{"formula": "Rb2S", "sg": "Fm-3m", "case": "temperature: 300", "xc": "Boltzmann equation in PET-MAD, on a structure that the potential relaxed and DFT didn't", "relative weight of the Wigner coherence term in κ_lat at room temperature (BTE with an ML interatomic potential) [%]": 3, "Γ_4ph/Γ_total of heat-carrying modes (300 K, BTE, ML potential) [%]": 18, "Λ_50 at room temperature (phonon BTE, MLIP) [nm]": 33.5}
{"formula": "Li3NbO4", "sg": "I-43m", "xc": "r2SCAN+rVV10", "theoretical bandgap [eV]": 4.45}
{"formula": "LiSbO3", "sg": "Pnma", "xc": "DFT-HSE06", "theoretical direct band gap [eV]": 3.99}
{"formula": "PtSe2", "sg": "Fd-3m", "xc": "DFT-r2SCAN", "mass per unit volume [g/cc]": 8.18, "energy relative to the most stable decomposition products [meV/atom]": -112, "cohesive energy [eV per atom]": 4.04, "experimental value": "PtSe2 (P-3m1): density = 9.53 g/cm³"}
{"formula": "α-GeSe", "xc": "optB86b-vdW", "cell volume per atom [Å³ per atom]": 23.2, "experimental value": "volume = 22.57 Å³/atom (diffraction)"}
{"formula": "Zr4Te3S", "sg": "P-6m2", "xc": "DFT-r2SCAN", "mass per unit volume [g/cc]": 7.18, "energy relative to the most stable decomposition products [meV/atom]": 50, "cohesive energy [eV per atom]": 5.26, "N(E_F) [per eV per atom]": 0.14}
{"formula": "LiCu2VS4", "sg": "P-42m", "xc": "DFT-PBEsol", "mass per unit volume [g/cc]": 3.27}
{"formula": "CaPb2F6", "sg": "I4/mmm", "xc": "DFT-HSE06", "theoretical bandgap [eV]": 5.82}
{"formula": "La2SnS4", "sg": "I-42d", "xc": "DFT-r2SCAN", "high-frequency relative permittivity": 9.16}
{"formula": "CdIn2Se4", "sg": "P-42m", "xc": "HSE06+D3", "net magnetic moment μ [μB per atom]": 0.00}
{"formula": "AuI2Br", "sg": "I4/mcm", "xc": "r2SCAN+rVV10", "electric field gradient V_zz at the I site [10²¹ V/m²]": 99.23, "asymmetry parameter of the electric field gradient at the iodine site": 0.28, "highest pure quadrupole resonance frequency of iodine-127 [MHz]": 487.8}
{"formula": "TiOF2", "sg": "Cc", "xc": "r2SCAN+rVV10", "mass per unit volume [g/cc]": 3.34, "energy relative to the most stable decomposition products [meV/atom]": 64, "experimental value": "TiOF2 (cubic, Pm-3m): density = 3.09 g/cm³ (X-ray diffraction)"}
{"formula": "L11 PtCu", "sg": "R-3m", "xc": "DFT-PBEsol", "phonon-limited (1/ρ)(dρ/dT) at room temperature [% per K]": 0.36}
{"formula": "KBa3Bi2H", "sg": "Imm2", "xc": "DFT-r2SCAN", "net magnetic moment μ [μB per atom]": 0.00}
{"formula": "HgZnF4", "sg": "P2/c", "xc": "DFT-HSE06", "theoretical direct band gap [eV]": 3.97}
{"formula": "In2ZrBr3Cl3", "sg": "P1", "xc": "r2SCAN+rVV10", "cell volume per atom [Å³ per atom]": 29.6}